Simulation summary

Q: What does AM05 give for Sn2CaSrO6 in P4/mmm, No. 123 (lattice parameters set to BaCaSn2O6 values)?
A: The calculated smallest direct gap is 0.728 eV.

Task: estimate the sX-LDA result for InScLi2S4 in P2221, No. 17.
Answer: calculated smallest direct gap 3.349 eV

Q: What does DSH give for bismuth trichloride (BiCl3) in Pmmn, No. 59?
A: The calculated smallest direct gap is 5.450 eV and the median of the optical transition energies is 7.767 eV.

In experiments on unstrained Mg3N2 (anti-bixbyite, Ia-3), the band gap is 2.8 eV.
Task: estimate the BLYP result for anti-La2O3-type magnesium nitride ((11-20) in-plane biaxial strain of -3%).
Answer: calculated smallest direct gap 1.903 eV

Q: What does DFT-HSE06 give for Ga3InPSb3 in Amm2, No. 38 ((100) in-plane biaxial strain of -1.5%)?
A: The calculated smallest direct gap is 0.621 eV and the median of the optical transition energies is 3.993 eV.

Q: What does MN15 give for Ag2SrBaO8 in P1, No. 1?
A: The calculated smallest direct gap is 4.290 eV.

Q: What does DFT (LDA) give for zinc metagermanate ilmenite?
A: The calculated smallest direct gap is 2.643 eV.

Task: estimate the DFT-PBEsol result for cesium tribromide (CsBr3) in R-3m, No. 166.
Answer: calculated smallest direct gap 2.458 eV

Task: estimate the DFT-r2SCAN result for PbMgS2 in Pmc21, No. 26.
Answer: calculated smallest direct gap 2.600 eV

Task: estimate the HSE06+D3 result for C8H6Se2 in P21/c (at 4 GPa).
Answer: calculated smallest direct gap 3.202 eV and directional harmonic mean hole mass ⟨1/mh*⟩⁻¹ 1.518 m0

Task: estimate the DFT-HSE06 result for Al2In3Sb3As2 in Cm, No. 8.
Answer: calculated smallest direct gap 0.807 eV

Task: estimate the DFT-r2SCAN result for K2NiF4-type calcium orthogermanate in I4/mmm, No. 139 ((100) in-plane biaxial strain of +1.5%).
Answer: calculated smallest direct gap 4.178 eV

Q: What does DFT-PBEsol give for IrNTe in P21/c, No. 14 (remark: doubtful: two programs disagree under PBEsol)?
A: The calculated smallest direct gap is 1.052 eV.

Q: What does rVV10 give for C5H5ClIP in P21/m, No. 11?
A: The calculated smallest direct gap is 2.832 eV.

Measurements on Cu2ZnGeSe4 (I-4) find a band gap of 1.38 eV (powder, diffuse reflectance).
Q: What does evGW0@r2SCAN give for wurtzite-stannite CZGSe?
A: The calculated smallest direct gap is 0.691 eV.

Q: What does GW (G0W0 from HSE06) give for Ga4InPSb4 in I-4, No. 82 (lattice parameters set to InAl4PSb4 values)?
A: The calculated smallest direct gap is 1.046 eV.

Task: estimate the DD-PBE0 result for Al4GaAs2Sb3 in I-4m2, No. 119 ((001) in-plane biaxial strain of -1%).
Answer: calculated smallest direct gap 1.446 eV

Task: estimate the DFT-HSE06 result for Cd4Mg3S6Se in R3m.
Answer: calculated smallest direct gap 2.610 eV

Task: estimate the evGW0@r2SCAN result for cyclododecasulfur (sulphur).
Answer: calculated smallest direct gap 4.027 eV

Task: estimate the r2SCAN+rVV10+SOC result for CCl3F3Sn in C2/m, No. 12.
Answer: calculated smallest direct gap 4.244 eV

As measured, GaAlO3 (alloy, R-3c) has a band gap of 6.45 eV (film, XPS energy-loss onset).
Q: What does HSEsol give for GaAlO3 in R3c, No. 161?
A: The calculated smallest direct gap is 6.143 eV.

Task: estimate the DFT-r2SCAN result for Al4PAsBiSb in Pm.
Answer: calculated smallest direct gap 0.448 eV

Q: What does B3LYP give for PtSnTiSe6 in P312, No. 149?
A: The calculated smallest direct gap is 1.460 eV.

Q: What does DD-r2SCANH+SOC give for C5H4Cl2OS2 in C2/c, No. 15 (lattice parameters set to C5H4Br2OS2 values)?
A: The calculated smallest direct gap is 5.739 eV.